Calculated properties

BaMgSi (space group P4/nmm) by GGA-PBE -> calculated band gap E_g 0.0 eV
Cs3Hg2F7 (cesium mercury fluoride) (space group I4/mmm) by an optimally tuned hybrid with spin-orbit coupling -> calculated band gap E_g 5.1 eV
KNaO2 (space group P63/mmc) by HSE -> calculated band gap E_g 3.6 eV
V2Pb3O8Cl2 (space group P2/c) by r²SCAN+rVV10 -> calculated band gap E_g 1.3 eV
ReSeS (space group F-43m) by HSE -> calculated band gap E_g 1.1 eV; vs experiment: ReSeS (alloy, P-1): optical gap = 1.39 eV (exciton peak in optical absorption)
CuSbS2 (space group C2/m) by GGA-PBE -> calculated band gap E_g 0.7 eV; vs experiment: CuSbS2 (Pnma): optical gap = 1.4 eV (taken as an indirect edge, at an unstated temperature, by diffuse reflectance, on a powder)
BiScO3 (bismuth scandium oxide) (space group R-3) by r²SCAN -> calculated band gap E_g 3.4 eV
Pt6B2Bi (space group R-3m) by r²SCAN -> calculated band gap E_g 0.0 eV
Pa-Ru compound PaRu (space group Pm-3m) by GGA-PBE -> calculated band gap E_g 0.0 eV
BaHfB2O6 (space group R-3) by r²SCAN -> calculated band gap E_g 5.4 eV
RbKZrO3 (rubidium potassium zirconium oxide) (space group C2/m) by r²SCAN+rVV10 -> calculated band gap E_g 4.4 eV
Rb3VO4 (rubidium vanadium oxide) (space group Pmmn) by r²SCAN -> calculated band gap E_g 4.3 eV
Rb2Sn2O3 (rubidium tin oxide) (space group R-3m) by HSE -> calculated band gap E_g 1.7 eV
LuAlO3 (space group Pnma) by DD-r²SCANH with spin-orbit coupling -> calculated band gap E_g 9.2 eV
beta-Cd3TeO6 by HSE -> calculated band gap E_g 2.4 eV
Cu2As4S3Cl2 (space group P21/m) by HSE -> calculated band gap E_g 2.6 eV
K2NiH4 (space group I4/mmm) by HSE -> calculated band gap E_g 3.1 eV
AlWN3 (aluminum tungsten nitride) (space group Cc) by r²SCAN -> calculated band gap E_g 2.1 eV
Ni-Au-In compound Ni4AuIn (space group F-43m) by GGA-PBE -> calculated band gap E_g 0.0 eV
Na2Al2Si3O10 (space group P-1) by HSE -> calculated band gap E_g 6.8 eV
Pb2GeClF5 (space group Cm) by HSE06+D3 -> calculated band gap E_g 4.3 eV
MgBe2N2 (magnesium beryllium nitride) (space group P-3m1) by HSE -> calculated band gap E_g 5.4 eV
NpO2 (space group Fm-3m) by HSE -> calculated band gap E_g 2.7 eV; vs experiment: NpO2 (Fm-3m): optical gap = 2.85 eV (give or take 0.1, at room temperature, by optical absorption, on an epitaxial film)
ScOBr (space group Pmmn) by HSE06+D3 -> calculated band gap E_g 4.9 eV